Computed values

Task: estimate the PBEsol+D3 result for rhombohedral magnesium cadmium telluride (MgCdTe₂) in R3m.
Answer: K_0 41 GPa

Task: estimate the PET-OMat-S (machine-learned potential) result for hexagonal intermetallic Hg₂Ga in P6̄2m.
Answer: K_0 27 GPa

Task: estimate the PET-MAD-S 1.6+D3(BJ) (machine-learned potential) result for rhombohedral BiAsSe₂Te in R3m.
Answer: K_0 36 GPa

Q: What does MACE-MPA-0 (machine-learned potential) give for rhombohedral lutetium indium gallium oxide (LuInGa₂O₆) in R3?
A: The K_0 is 172 GPa.

Task: estimate the PET-OMat-S (machine-learned potential) result for monoclinic In₂AlN₂Sb in Pm.
Answer: K_0 67 GPa

Q: What does PET-OMat-S (machine-learned potential) give for hexagonal Ti₃Si₃N₈ in P6̄?
A: The K_0 is 180 GPa.

Task: estimate the PET-OMat-S (machine-learned potential) result for HfPb4Ge5 in I-4.
Answer: K_0 40 GPa

Task: estimate the PBEsol result for SrMnO3 in Pm-3m (remark: not the ground state).
Answer: K_0 187 GPa
In experiments on SrMnO3 (6-layer polytype, P63/mmc), the bulk modulus is 143.7 GPa (powder, synchrotron XRD in diamond anvil cell).